Calculated properties

| Crystal | Symmetry | Case | Theory | Remark | Result | experimental value |
|---|---|---|---|---|---|---|
| Mg5Zr4 | I4/mmm | - | HSE | - | bulk modulus 61 GPa | - |
| triclinic Cu2ZnSiTe4 | P1 | - | PET-MAD-S 1.6 (machine-learned potential) | - | energy relative to the I-42m order 6.053 meV/atom | - |
| orthorhombic MnPdPtNi | Pmmm | - | TPSS | - | density of states within about 0.2 eV of the Fermi level 0.783 states/eV per atom; mean Fermi velocity 3.564 10⁵ m/s; spin polarisation near the Fermi level -8.82 %; largest spin moment on one atom 3.677 μB | - |
| trigonal Hf2Sn3S2Se8 | P3m1 | biaxial ε_∥ = +3%, (0001) plane | r2SCAN+D3(BJ) | - | energy relative to the unstrained cell 18.93 meV/atom; mean in-plane stress, positive in tension 3.866 GPa | - |
| monoclinic In2O3 | C2/m | under an applied pressure of 8 GPa | r²SCAN | - | lattice constant a 13.46 Å; lattice constant b 3.268 Å; lattice constant c 8.213 Å; density 7.800 g/cm³; mean distance to the nearest neighbour 2.116 Å; shortest distance from In to its first shell of neighbours 2.054 Å | In2O3 (D5_3, Ia-3) at ambient pressure: density = 7.179 g/cm³ |
| orthorhombic SbB2NAs2 | Imm2 | - | GAM | - | volume 16 Å³ per atom | - |
| tetragonal VS2 | P42/mnm | applied [001]–[110] shear of +1.12% | GGA-PBEsol | - | calculated band gap 0.0 eV | - |
| Co2PbF10 | C2 | - | PBE+U | - | formation energy -2.2 eV per atom | - |
| trigonal Sr3ZnSb2O9 | P-3m1 | - | PET-OMat-S (machine-learned potential) | without LO-TO splitting | highest zone-center phonon 752 cm⁻¹ | - |
| monoclinic Ti2HfMoC4 | C2/m | - | HSE | - | volume 11 Å³ per atom | - |
| hexagonal CaInSn | P63/mmc | - | GGA-PBEsol | - | bulk modulus 44 GPa | - |
| tetragonal CrPt2Cu | P4/mmm | - | DFT-LDA | doubtful: it includes the strain energy of another functional's geometry | formation energy -0.2 eV per atom | - |
| Mn2AlB2 MAB phase | - | biaxial ε_∥ = +2.4%, (100) plane | PBEsol+SOC | - | density of states within about 0.2 eV of the Fermi level 0.530 states/eV per atom; largest spin moment on one atom 0.496 μB; largest orbital moment on one atom, in size 0.007 μB | unstrained Mn2AlB2 (Cmmm): ordered moment = 0.71 μB (for Mn, 1.6 K, neutron powder diffraction) |
| tetragonal Mg2Hg2ZnSe5 | I-4m2 | - | SCAN | - | calculated smallest direct gap 0.682 eV | - |
| orthorhombic HfZr2Pt4Ge4 | Immm | - | r²SCAN | - | volume 17 Å³ per atom | - |
| PbTe | P63/mmc | started as NiAs type | PET-MAD-S 1.6 (machine-learned potential) | - | shear modulus (Hill average) 19.93 GPa; Young's modulus (Hill average) 51.05 GPa; elastic constant C11 53.10 GPa; elastic constant C12 27.17 GPa; elastic constant C13 30.68 GPa; elastic constant C33 70.67 GPa | PbTe (cubic, Fm-3m): Young's modulus = 56 GPa (293 K, polycrystal average from single-crystal data); PbTe (rock salt, Fm-3m): shear modulus = 21.1 GPa (ultrasonic sound velocity) |